Calculated properties

MACE-MPA-0 (machine-learned potential) predicts that Y2ScHf3Ir6 in Immm (remark: doubtful: it relaxed to a cell whose proportions differ from the given one's by over 8%) has a volume of 18.5 Å³ per atom. DFT-r2SCAN gives lithium borocarbide in P-6m2, hexagonal a volume of 7.7 Å³ per atom. DFT-r2SCAN gives AlGa2Ta8GeC4 in Imm2, orthorhombic a volume of 14.2 Å³ per atom. PET-OMAD-S (machine-learned potential) predicts that Mg2La3Ag in P4/mmm has a volume of 28.7 Å³ per atom. MACE-MPA-0 (machine-learned potential) gives hexagonal Gd2O3 in P-3m1 a volume of 14.4 Å³ per atom. Measurements on Gd2O3 (Ia-3) find a volume of 15.80 Å³/atom (293 K, diffraction). mBEEF predicts that rhombohedral potassium niobate has a volume of 13.4 Å³ per atom. As measured, KNbO3 (P4mm) has a volume of 12.98 Å³/atom (diffraction). r2SCAN+D3(BJ) gives TaPt2Se4STe in Cm a volume of 22.1 Å³ per atom. PET-MAD-S 1.6 (machine-learned potential) predicts that Ag2SnSSe2 in Cmc21 has a volume of 26.5 Å³ per atom.